Computed values

Formula	Space group	Case	Method	Remark	Result	experiment
AgAl	-	(11-20)-oriented slab, thickness ≈ 9 Å	DFT (PBE)	-	calculated E_g 0.00 eV	-
cubic ordered AlAs0.75P0.25	P-43m	-	AM05	doubtful: it includes the strain energy of another functional's geometry	mixing enthalpy with respect to F-43m AlP and F-43m AlAs 5.196 meV/atom	-
tetragonal thorium germanate(001) surface	I4_1/a	8.6 Å thick film	r2SCAN meta-GGA	-	E_vac − E_CBM 2.52 eV	-
BaSrCaReS6	I-4	-	revPBE	doubtful: the average over energy may be far from the value at the Fermi level itself, and can even change the other way	mean density of states in a window of roughly ±0.4 eV centred on E_F 0.460 states/eV per atom	-
CdHgSe2	P3m1	(11-20) surface, 4.3 Å film	DFT (PBEsol)	-	γ_surf 0.20 J m-2	-
MoPt2-type VNi2(001) surface	-	15.0 Å thick film	DFT (PBEsol)	-	mean density of states in a window of roughly ±0.2 eV centred on E_F 1.090 states/eV per atom	-
rhombohedral LaCuO3(11-20) surface	-	11.0 Å thick film	DFT (PBEsol)	doubtful: the cells may differ in a second way, such as a distortion that only some of them made, so their differences needn't come from the stated change	mean density of states in a window of roughly ±0.2 eV centred on E_F 0.355 states/eV per atom	-
B33 ZrNi(001) surface	Cmcm	4.1 Å thick film	PW91	-	γ_surf 2.03 J m-2	-
rhombohedral Al2CS(11-20) surface	R3m	6.9 Å thick film	DFT (PBE)	-	E_vac − E_CBM 3.72 eV	-
Ni	Fm-3m	-	DFT-LDA	-	average volume per atom 10.0 Å^3/atom	volume 10.94 Å³/atom (293 K, diffraction)
tetragonal yttrium oxyselenide	I4/mmm	-	TASK	-	hole conductivity effective mass (directional harmonic mean) 0.597 m_0	-
rhombohedral ScGeBiTe4	R3m	Sb(Sc), substituted fraction x = 1/4	HSE06 hybrid DFT	-	calculated widest DOS gap near the Fermi level E_F 1.175 eV; calculated energy of the lowest unoccupied state relative to the highest occupied state 1.175 eV	-
Pd2Se2TeS	P21	-	DFT (PBE)	doubtful: it includes the strain energy of another functional's geometry	E_form -0.22 eV atom⁻¹	-
tetragonal Al6P5As	P-4m2	neutral As(P) (site 3 of 3), 48 atoms per supercell	DFT (PBEsol)	-	mean radial displacement of the defect's first coordination shell (positive outward) 0.059 Å; maximum atomic displacement in the host lattice 0.060 Å	-
orthorhombic Sc2InY2N5(010) surface	Immm	4.7 Å thick film	DFT (PBEsol)	-	E_vac − E_CBM 2.60 eV	-
trigonal VMoN2(10-10) surface	P-3m1	4.8 Å thick film	PET-OMAD-S (machine-learned potential)	-	γ_surf 1.99 J m-2	-
monoclinic Nb2Mo3(100) surface	C2/m	13.0 Å thick film	DFT (PBEsol)	-	γ_surf 3.23 J m-2	-
Ru	-	(10-10) film, about 9 Å thick, with Co for the outermost Ru	DFT-LDA	-	average nearest-neighbor distance ⟨d_NN⟩ 2.511 Å; distance between the outermost atomic planes 7.167 Å; separation between a replacement atom and the closest atom in the rest of the thin film 2.445 Å	-
rhombohedral Cd2AsCl	R3m	-	PET-MAD-S 1.6 (machine-learned potential)	-	average volume per atom 29.3 Å^3/atom	-
MgZnO2	P3m1	(11-20) surface, 8.2 Å film	BLYP	-	calculated E_g 2.25 eV	Mg0.5Zn0.5O (alloy): band gap 4.5 eV (film)
rhombohedral GaAlO3	R32	Ge(Ga), 25% Ge substitution	HSE03	-	calculated widest DOS gap near the Fermi level E_F 3.287 eV; calculated energy of the lowest unoccupied state relative to the highest occupied state 0.336 eV; net magnetic moment of the simulation cell (spin only) 0.987 μ_B; largest atomic spin magnetic moment 0.361 μ_B	GaAlO3 (alloy, R-3c): band gap 6.45 eV (film, XPS energy-loss onset)
monoclinic SnPtS4	P2/m	-	PBE+D3(BJ)	-	mean interlayer distance 5.300 Å	-
trigonal WMoSSe3	P3m1	neutral Mo(W), 24 atoms per supercell	r2SCAN+rVV10	-	calculated widest DOS gap near the Fermi level E_F 0.801 eV; calculated energy of the lowest unoccupied state relative to the highest occupied state 0.801 eV	-
Ga5P4Sb	Imm2	(100) surface, 8.0 Å film	DFT (PBE)	-	ionisation energy 5.15 eV	-
orthorhombic TiTaW2	Cmm2	-	r2SCAN meta-GGA	doubtful: it includes the strain energy of another functional's geometry	E_form 0.03 eV atom⁻¹	-
MnPtSb	-	(110) film, about 11 Å thick, with Re for the outermost Mn	DFT (PBEsol)	-	mean density of states in a window of roughly ±0.2 eV centred on E_F 0.512 states/eV per atom; spin polarisation near the Fermi level 39.97 %; largest atomic spin magnetic moment 3.997 μ_B	-
HfTiTe10	Amm2	-	PBE+D3(BJ)	-	average volume per atom 31.1 Å^3/atom	-
orthorhombic TaTiCo6Al4	Pmm2	-	DFT (PBE)	-	mean density of states in a window of roughly ±0.4 eV centred on E_F 0.522 states/eV per atom; spin polarisation near the Fermi level 30.63 %; largest atomic spin magnetic moment 0.611 μ_B; mixing enthalpy with respect to Pmma TiCo3Al2 and Pmma TaCo3Al2 -1.425 meV/atom	-
rhombohedral ordered Hf0.6Zr0.4N	R-3m	neutral V(Hf) (site 1 of 2), 30 atoms per supercell	DFT-LDA	-	mean density of states in a window of roughly ±0.4 eV centred on E_F 0.252 states/eV per atom	-
monoclinic ordered W0.5Mo0.5Se2	Cm	2D form, N = 2 layers	vdW-DF-C09	doubtful	E_vac − E_CBM 3.99 eV	-
orthorhombic HfTa2C3(001) surface	Immm	9.6 Å thick film	r2SCAN meta-GGA	-	γ_surf 3.92 J m-2	-
triclinic AlInGa4P3As3	P1	-	r2SCAN meta-GGA	-	incompressibility 77 GPa	-